When ordered Hf<sub>0.5</sub>Zr<sub>0.5</sub>N (P-6m2) (uniaxial [0001] strain of -3%) is calculated with r²SCAN, the calculated band gap E<sub>g</sub> is 0.00 eV.

When GaAl3N4 (P3m1) (-1.5% biaxial strain in the (0001) plane) is calculated with PBE0@PBE, the calculated band gap E<sub>g</sub> is 5.44 eV. Experiment gives GaAl3N4 (alloy, P63mc) a band gap of 5.2 eV (film, doped, 295 K, photoluminescence).

We ran PBEsol on LuScO3 (P3m1) (remark: doubtful) and found that its calculated band gap E<sub>g</sub> is 3.67 eV.

We ran PBE on ZrTiO4 (Cmmm) (-2.4% biaxial strain in the (100) plane) and found that its calculated band gap E<sub>g</sub> is 2.09 eV. When unstrained ZrTiO4 (alloy, Pbcn) is measured, the band gap is 3.65 eV (diffuse reflectance at room temperature).

We ran LDA on MnPdOSe (Pm) (constrained to the CrPdOSe lattice) and found that its calculated band gap E<sub>g</sub> is 0.00 eV.

We ran LDA on NaF (P63/mmc) and found that its calculated band gap E<sub>g</sub> is 5.54 eV. When NaF (Fm-3m) is measured, the band gap is 11.5 eV.

When W4S5Se3 (Cm) (+3% biaxial strain in the (100) plane, other dimensions held) is calculated with PBE+D3(BJ), the calculated band gap E<sub>g</sub> is 0.61 eV.

When W<sub>2</sub>TiReS<sub>8</sub> (P3m1) (uniaxially strained by +2% along [11-20], zero transverse strain) is calculated with PBEsol, the calculated band gap E<sub>g</sub> is 0.00 eV.

We ran GW (G0W0 from PBE) on ordered Na<sub>0.5</sub>Li<sub>2.5</sub>P (P3m1) and found that its calculated band gap E<sub>g</sub> is 1.69 eV.

When ordered Mg<sub>0.25</sub>Cd<sub>0.5</sub>Hg<sub>0.25</sub>Te (Cm) (uniaxial [001] strain of +2.4%) is calculated with HSE06+D3(BJ), the calculated band gap E<sub>g</sub> is 1.45 eV.

When HfSi<sub>3</sub>O<sub>8</sub> (P3m1) is calculated with LDA, the calculated band gap E<sub>g</sub> is 4.43 eV.

We ran r²SCAN on In2MoO6 (P-31m) and found that its calculated band gap E<sub>g</sub> is 2.31 eV.